Calculated properties

Calculations on SrCd₂As₂ (space group P3̄m1) (at the lattice parameters of BaCd₂As₂) with DFT (r2SCAN) yield a calculated smallest direct gap of 0.538 eV.
Calculations on CsAuBr₃ (space group I4/mmm) (at the lattice parameters of CsAuI₃) with DFT (PBEsol) yield a calculated smallest direct gap of 1.167 eV. Experiment gives unstrained CsAuBr3 (distorted perovskite, I4/mmm) an optical gap of 1.6 eV (optical reflectivity).
With GW (G0W0 from PBE), we obtain for aluminum nitride (AlN) ([112̄0] axis strained uniaxially by +1.5%) a calculated smallest direct gap of 5.654 eV. In experiments on unstrained AlN (hexagonal, P63mc), the band gap is 6.28 eV (0 K).
Calculations on In₂AlN₃ (space group P3̄m1) (+3% shear deformation between [0001] and [112̄0]) with TPSS yield a calculated smallest direct gap of 1.198 eV.
Calculations on ordered Cd₀.₅Zn₀.₅Se (space group P4̄m2) (at 6 GPa) with HSE06@PBE yield a calculated smallest direct gap of 2.010 eV. In experiments on Cd0.5Zn0.5Se (alloy, F-43m) at ambient pressure, the band gap is 2.1 eV (experimental value quoted from Adachi's 2009 compilation).
Calculations on aluminum arsenide (AlAs) ([001] axis strained uniaxially by +1.5%) with GW (G0W0 from PBE) yield a calculated smallest direct gap of 2.878 eV. Measurements on unstrained AlAs (F-43m) find a smallest direct gap of 3.13 eV.
Calculations on LiBSiO₄ (space group I4̄) (+1.6% equibiaxial strain in (001)) with GLLB-SC yield a calculated smallest direct gap of 10.88 eV.
With HSE06@PBE, we obtain for ordered Mg₀.₅Zn₀.₅O (space group R3̄m) a calculated smallest direct gap of 4.853 eV. Experiment gives Mg0.5Zn0.5O (alloy, P63mc) a band gap of 4.5 eV (film).
Calculations on marcasite-type ruthenium diphosphide (space group Pnnm) with PBE0 yield a calculated smallest direct gap of 2.468 eV.
With HSE06@PBE, we obtain for LiBaAs (space group P6̄m2) (at 0.5 GPa) a calculated smallest direct gap of 1.231 eV.
With GW (G0W0 from PBE), we obtain for GeSi3 (space group P3m1) (-1% uniaxial strain along [0001]) a calculated smallest direct gap of 1.129 eV.
With GW (G0W0 from PBE), we obtain for rock-salt strontium oxide a calculated smallest direct gap of 5.010 eV. Experimentally, SrO (Fm-3m) has a smallest direct gap of 5.79 eV (NaCl structure, 2 K, at X).
With PBE+D3(BJ), we obtain for cadmium chloride (CdCl₂) (space group R3̄m) (+2.4% equibiaxial strain in (0001)) a calculated smallest direct gap of 3.388 eV. In the lab, unstrained CdCl2 (R-3m) shows a band gap of 6.4 eV (single crystal, near-normal-incidence reflectance).
With HSE06@PBE, we obtain for alpha-gallium oxide (at 12 GPa) a calculated smallest direct gap of 5.202 eV. As measured, Ga2O3 (corundum, R-3c) at ambient pressure has a smallest direct gap of 5.32 eV.
With DFT (r2SCAN), we obtain for YAlN₂ (space group P3m1) (at the lattice parameters of InAlN₂) a calculated smallest direct gap of 3.017 eV.
With GW (G0W0 from PBE), we obtain for sodium chloride (NaCl) (at 4 GPa) a calculated smallest direct gap of 8.580 eV. Measurements on NaCl (Fm-3m) at ambient pressure find a band gap of 8.8 eV (single crystal, approximate, from Wannier-Mott exciton series limit).
With GW (G0W0 from PBE), we obtain for zinc selenide (ZnSe) a calculated smallest direct gap of 2.365 eV. In experiments on it, the band gap is 2.7 eV (zincblende, 298 K).
Calculations on half-Heusler yttrium platinum antimonide with AM05 (remark: doubtful: the result may owe much to the strain of another method's geometry) yield a calculated smallest direct gap of 0.158 eV. When it is measured, the band gap is 0.16 eV (high-temperature resistivity).
With DFT (LDA), we obtain for perovskite potassium magnesium fluoride (space group Pm3̄m) (+2.4% equibiaxial strain in (001)) a calculated smallest direct gap of 6.989 eV.
With PBEsol+D3(BJ), we obtain for gallium phosphide (GaP) a calculated smallest direct gap of 1.892 eV. Measurements on it find a smallest direct gap of 2.77 eV (E0 transition).
Calculations on Sr₂ZnAs₂ (space group I4/mmm) with WC yield a calculated smallest direct gap of 0.624 eV.
Calculations on Rb₂PdF₆ (space group Fm3̄m) with hybrid DFT (HSE06) yield a calculated smallest direct gap of 4.529 eV.
With PBE0, we obtain for hawleyite (cadmium sulfide) ((111) biaxial strain, ε∥ = +2%, ε⊥ = 0) a calculated smallest direct gap of 2.701 eV. When unstrained CdS (cubic, F-43m) is measured, the band gap is 2.48 eV.
Calculations on zinc-blende CdTe (space group F-43m) (+2.4% biaxial strain in the (001) plane, other dimensions held) with WC yield a calculated smallest direct gap of 0.432 eV. In experiments on unstrained CdTe (cubic, F-43m), the band gap is 1.44 eV (direct).